Calculated properties

S₄SnZn₂ in I4̄
functional: r2SCAN meta-GGA
ρ: 4.00 g/cc
signed distance to the hull of all other phases (positive above): 45 meV per atom
cohesive energy: 3.30 eV/atom

NaO₆SbSr₃ in R3̄c
functional: r2SCAN meta-GGA
ΔH_f: -2.59 eV/atom

CoKN (012) in P2₁/c
functional: r2SCAN meta-GGA
remark: may be polar
E_surf: 0.47 J m⁻²

marcasite-type P₂Ru in Pnnm
functional: HSEsol
calculated min. direct gap: 1.81 eV
calculated electronic band gap E_g with SOC included: 1.02 eV
ρ: 6.43 g/cc
signed distance to the hull of all other phases (positive above): -91 meV per atom
observed: band gap = 1.0 eV (powder, 300 K, handbook value), density = 6.26 g/cm³ (loellingite, 298 K)

Ti6SiC4 in P63/mmc
functional: r2SCAN meta-GGA
ρ: 4.56 g/cc
signed distance to the hull of all other phases (positive above): 65 meV per atom
cohesive energy: 6.64 eV/atom
total DOS at the Fermi energy: 0.46 per eV per atom

CdInSbTe in R3m
functional: r2SCAN+rVV10
ρ: 5.70 g/cc
signed distance to the hull of all other phases (positive above): 17 meV per atom
cohesive energy: 2.66 eV/atom

Bi₂O₃ in P4̄2₁c
functional: r2SCAN meta-GGA
ΔH_f: -1.27 eV/atom
observed: Bi2O3 (P21/c): formation enthalpy = -573.9 kJ/mol

Cu₃LaNi₄O₁₂ in Im3̄
functional: r2SCAN+DMFT at 600 K, paramagnetic
largest equal-time local moment ⟨m_z²⟩^(1/2) from dynamical mean-field theory (DMFT): 1.32 μ_B
largest long-lived local moment along one axis in paramagnetic DMFT: 0.49 μ_B
E_g (DMFT, paramagnetic): 0.0 eV